crystal & symmetry & theory & remark & result & expt. \\
\hline
rhombohedral Be$_3$Al$_2$C$_3$ & R$\bar{3}$m, rhombohedral & diffusion Monte Carlo on cohesion (with LDA's fixed nodes) & - & diffusion Monte Carlo cohesive energy 5.20 eV atom⁻¹ & - \\
tetragonal SrAuGe & I4$_1$md, tetragonal & r²SCAN & - & mass per unit volume 7.87 g cm⁻³; atomisation energy per atom 3.78 eV atom⁻¹; Fermi-level density of states 0.368 per eV per atom & - \\
tetragonal Pd$_8$Si & P4/mmm, tetragonal & r²SCAN & the magnetic order is undecided & largest local moment 0.29 Bohr magnetons; μ_0M_s 0.06 T; unsigned degree of spin polarisation at E$_F$ 42 %; lowest energy among non-FM spin configurations, referenced to FM 0.0 meV per magnetic atom & - \\
LaCuO3 & R-3c & r2SCAN+U & - & average volume per atom 11.5 Å3/atom & volume 11.54 Å³/atom (diffraction) \\
hexagonal BiInNbTe$_5$ & P6$_3$mc, hexagonal & r2SCAN+rVV10 & - & mass per unit volume 6.95 g cm⁻³; energy above the convex hull of competing phases 115 meV/atom; atomisation energy per atom 3.37 eV atom⁻¹; Fermi-level density of states 0.10 per eV per atom & - \\
InGa3N4 & Cm & r²SCAN & - & modulus of elasticity in shear 94 GPa; modulus of elasticity in tension 241 GPa & - \\
monoclinic Fr$_3$NaPt$_2$BiSb$_3$ & Pm, monoclinic & r2SCAN+rVV10 & - & bulk modulus K 15 GPa & - \\
triclinic Al$_2$Ti$_2$O$_7$ & P1, triclinic & r²SCAN & - & mass per unit volume 3.79 g cm⁻³; atomisation energy per atom 6.60 eV atom⁻¹ & - \\